DFT results

scheelite ZrGeO₄, (001) surface, 10.5 Å thick layer by DFT (PBEsol) -> IP 7.6 eV
Ga₂AlAs₃ in P3m1, Pb-on-Ga substitution (Pb_{Ga}) (site 1 of 2), substituted fraction x = 1/8 by revTPSS (remark: doubtful: it includes the strain energy of another functional's geometry) -> substitutional energy 1.9 eV
MgSiO₃ in C2/m, neutral Mg monovacancy (V_{Mg}), relative to the pure elements, supercell of 30 atoms by DFT (PBEsol) -> formation enthalpy 7.8 eV
SnGe₄ in Imm2 by PBE+D3(BJ) -> density of electronic states g(E) within roughly 0.4 eV on either side of the Fermi level 0.065 states/eV per atom
P₄SeS₅ in Cm by PBE+D3(BJ) -> incompressibility 29 GPa
Al₃PAs₂ in C222 by DFT (PBE) -> unit-cell parameter a 5.659 Å, unit-cell edge length b 16.97 Å, c 5.660 Å
InGa3Al2N6 in P-4m2, Hg substituting for In, 1 in 4 by r2SCAN meta-GGA (remark: doubtful) -> net spin magnetisation per cell 0.333 μB, maximum spin magnetic moment on a single atom 0.067 μB
vacancy-ordered double perovskite Cs₂PtBr₆, (110) surface, 15.0 Å thick layer by DFT (PBEsol) -> mean nearest-neighbour (NN) spacing 2.740 Å, z_max − z_min of the slab's atomic positions 14.62 Å, minimum nearest-neighbour distance 2.463 Å
Sr₃CaAl₆O₁₃ in R3m by DFT (PBEsol) -> mean atomic volume 16 Å³/atom
WAlN₂ in P3m1, (11-20) surface, 8.9 Å thick layer by DFT (PBE) -> work function Φ 3.5 eV
InGaS₃ in R32, (10-10) surface, 7.3 Å thick layer by DFT (PBEsol) -> calculated energy gap 1.4 eV; vs lab value: bulk InGaS3 (P61): band gap = 2.73 eV (imaging spectroscopic ellipsometry)
WMoTe₄ in C2/m, two-dimensional crystal, 2-layer slab by DFT-LDA -> IP 5.0 eV
pyrite-type PtBi₂, Ag-on-Pt substitution (Ag_{Pt}), with 12.5% silver by DFT (PBEsol) -> density of electronic states g(E) within roughly 0.4 eV on either side of the Fermi level 0.418 states/eV per atom
Cu₃TaSe₄ in P-43m by DFT (PBE) (remark: doubtful: it includes the strain energy of another functional's geometry) -> formation energy from the elements -0.5 eV per atom
HfWC in P3m1 by DFT (PBEsol) -> density of electronic states g(E) within roughly 0.2 eV on either side of the Fermi level 0.358 states/eV per atom, ⟨v_F⟩ 2.234 10⁵ m/s, Hill shear modulus 115.6 GPa, Young's modulus (Voigt–Reuss–Hill average) 300.7 GPa, stiffness matrix element C11 441.3 GPa, stiffness matrix element C12 163.2 GPa
GaAl2As3, (100) film, about 8 Å thick ({110} on the underlying cubic axes) by r2SCAN meta-GGA -> IP 5.5 eV
LaB₄C₂ in Amm2, S-on-C substitution (S_{C}), substituted fraction x = 1/8 by DFT (PBEsol) -> density of electronic states g(E) within roughly 0.4 eV on either side of the Fermi level 0.140 states/eV per atom
VCoSi in Pnma, (100) surface, 8.9 Å thick layer by DFT (PBEsol) -> surface formation energy 3.5 J/m2
LuAlO₃ in Cm, neutral Al monovacancy (V_{Al}) (4-fold site), 30-atom supercell by DFT (PBE) (remark: doubtful) -> net spin magnetisation per cell 1.969 μB, maximum spin magnetic moment on a single atom 0.448 μB
MgZn₂O₃ in R3, neutral Mg monovacancy (V_{Mg}) (site 1 of 2), relative to the pure elements, supercell of 24 atoms by MACE-MPA-0 (machine-learned potential) -> formation enthalpy 7.3 eV
Fe₃CoPdNi in Amm2, (010) surface, 7.1 Å thick layer by PET-OMat-S (machine-learned potential) -> surface formation energy 2.1 J/m2
BeTiB in P-6m2, (11-20) surface, 8.2 Å film by DFT (PBE) -> mean nearest-neighbour (NN) spacing 2.012 Å, z_max − z_min of the slab's atomic positions 6.716 Å, minimum nearest-neighbour distance 1.814 Å
Ga₄As₃P in P-43m, S-on-P substitution (S_{P}), substituted fraction x = 1/4 by DFT (PBE) -> unit-cell parameter a 5.712 Å, mean distance between the dopant and its 4 nearest neighbours 2.517 Å, volume change per atom 1.444 %
trigonal Te, (0001) surface, 21.8 Å thick layer by DFT-LDA -> calculated energy gap 0.0 eV; vs lab value: bulk Te (trigonal, P3121): band gap = 0.32 eV (quoted from earlier literature)